Calculated properties

crystal; space group; case; experimental value; theory; remark; result
rhombohedral vanadium(III) sulfide (V2S3); R-3c; -; -; HISS; -; computed E_gap 0.00 eV
hexagonal Hf3AuAl3Si2; P-62m; -; -; rVV10; -; cell volume per atom 17.3 Å³/atom
hexagonal NbAuB; P-62m; using the NbNiB cell parameters; -; DFT (LDA); -; electronic density of states near the Fermi level (within about 0.2 eV) 0.480 states/eV per atom
trigonal KLiZnTe2; P3m1; -; -; SevenNet-l3i5 (machine-learned potential); -; softest optical mode frequency at q = 0 (negative if unstable) 47.10 1/cm
GaAlNP; R3m; at 4 GPa; -; DFT (r2SCAN); -; relative volume change -3.242 %
tetragonal Tl2MnSnSe4; I-42m; -; -; r2SCAN+rVV10; doubtful: the result may have an error that comes from the set-up or the analysis; highest spin magnetic moment among all atomic sites 4.457 μB
LuCuO2; P63/mmc; -0.5% biaxial strain in the (10-10) plane; -; r2SCAN+D3(BJ)-ATM; -; low-frequency dielectric constant 10.3
rhombohedral Ti2W3; R-3m; (0001) biaxial strain, ε∥ = +3%, ε⊥ = 0; -; DFT (r2SCAN); -; softest optical mode frequency at q = 0 (negative if unstable) 134.5 1/cm
chalcopyrite AgGaS2; I-42d; -; highest zone-centre phonon 368.3 cm⁻¹ (E(TO) mode); DFT (r2SCAN); without LO-TO splitting; top zone-centre optical mode 359 1/cm
tetragonal Pd2Cu2InSn; I4mm; under biaxial strain of +1.6% in the (110) plane; -; vdW-DF-cx; -; electronic density of states near the Fermi level (within about 0.2 eV) 0.388 states/eV per atom
orthorhombic ordered Zr0.25Ti1.75N; Imm2; -; -; PET-OMat-S (machine-learned potential); -; cell volume per atom 12.9 Å³/atom
D019 Ni3Sn; -; under biaxial strain of +1.6% in the (10-10) plane; -; SevenNet-l3i5 (machine-learned potential); -; "E_strain 4.245 meV atom⁻¹; mean in-plane stress (negative in compression) 3.233 GPa"
PdCuZn; I4mm; -; -; hybrid DFT (HSE06); "doubtful: it relaxed to a cell whose proportions differ from the given one's by over 8%; without LO-TO splitting"; top zone-centre optical mode 190 1/cm
Al5N2As3; I-4m2; -; -; optB88-vdW; -; cell volume per atom 17.2 Å³/atom
Ga2TeS; P-3m1; +2.25% shear strain between [1-100] and [0001]; -; r2SCAN+D3(BJ); -; computed E_gap 1.15 eV
triclinic Nb3VO10; P1; -; -; DFT (r2SCAN); doubtful: the cells may differ in a second way, such as a distortion that only some of them made, so their differences needn't come from the stated change; cell volume per atom 20.6 Å³/atom